{"formula": "CsCl-type FeCo", "xc": "PBE", "density of states N(E) averaged over approximately EF ± 0.2 eV [states/eV per atom]": 0.721, "⟨vF⟩ [10⁵ m/s]": 3.846, "degree of spin polarisation around EF [%]": -57.53, "maximum spin magnetic moment on a single atom [μ_B]": 2.780, "experiment": "ordered moment = 3 μB (CuZn type, for Fe, ordered state)"}
{"formula": "defect chalcopyrite zinc gallium sulfide", "case": "-0.5% uniaxial strain along [100]", "xc": "GLLB-SC", "computed electronic band gap [eV]": 3.98}
{"formula": "NbTiO₄", "sg": "P4/mmm", "xc": "MACE-MPA-0 (machine-learned potential)", "modulus of rigidity (Hill average) [GPa]": 57.59, "Young's modulus E in the Hill approximation [GPa]": 160.0, "elastic stiffness c11 [GPa]": 324.6, "elastic stiffness c12 [GPa]": 276.5, "elastic stiffness c13 [GPa]": 113.9, "elastic stiffness c33 [GPa]": 503.3}
{"formula": "rock-salt strontium monoselenide", "case": "+2% biaxial strain in the (001) plane", "xc": "WC", "remark": "doubtful", "average electron effective mass [m_e]": 0.39}
{"formula": "CuPt-ordered In₂PAs", "sg": "R3m", "case": "+3% biaxial strain in the (0001) plane", "xc": "PET-OMAD-S+D3(BJ) (machine-learned potential)", "cell volume per atom [Å3/atom]": 27.1}
{"formula": "La₂CoCuSb₄", "sg": "P4̄m2", "xc": "r2SCAN+rVV10", "computed electronic band gap [eV]": 0.00}
{"formula": "BePbSSe", "sg": "R3m", "xc": "PBEsol", "minimum optical phonon frequency ω_min at the Γ point (imaginary modes negative) [cm-1]": 27.68}
{"formula": "FeCoB₂", "sg": "Pmc2₁", "xc": "PBE", "cell volume per atom [Å3/atom]": 7.9}
{"formula": "CuF₂ (copper difluoride)", "case": "nanosheet, on the lattice of AgF2", "xc": "LDA", "density of states N(E) averaged over approximately EF ± 0.4 eV [states/eV per atom]": 0.439, "degree of spin polarisation around EF [%]": -18.40, "maximum spin magnetic moment on a single atom [μ_B]": 0.499}
{"formula": "YInSe₂Cl₂", "case": "nanosheet", "xc": "HSE06@PBE", "computed electronic band gap [eV]": 3.38}
{"formula": "orthorhombic nickel monogermanide", "xc": "PW91", "density of states N(E) averaged over approximately EF ± 0.2 eV [states/eV per atom]": 0.331}
{"formula": "Cd₂SbCl", "sg": "R3m", "xc": "PBEsol", "cell volume per atom [Å3/atom]": 32.3}
{"formula": "Hf₃PtSi₄", "sg": "Pm", "xc": "PBE", "density of states N(E) averaged over approximately EF ± 0.2 eV [states/eV per atom]": 0.343}
{"formula": "ZnGeO₃ (zinc metagermanate)", "sg": "R3̄", "case": "on the lattice of ZnSnO3", "xc": "PBE", "remark": "without LO-TO splitting", "ω_max(Γ) [cm-1]": 573}
{"formula": "CdSnO3", "sg": "R32", "case": "+1.6% biaxial strain in the (11-20) plane, other dimensions held", "xc": "PBEsol", "computed electronic band gap [eV]": 0.32, "experiment": "unstrained CdSnO3 (Pnma): optical gap = 3.0 eV (at an unstated temperature)"}
{"formula": "Fe₆PtPd", "sg": "P4/mmm", "xc": "PET-OMat-S (machine-learned potential)", "minimum optical phonon frequency ω_min at the Γ point (imaginary modes negative) [cm-1]": 87.95}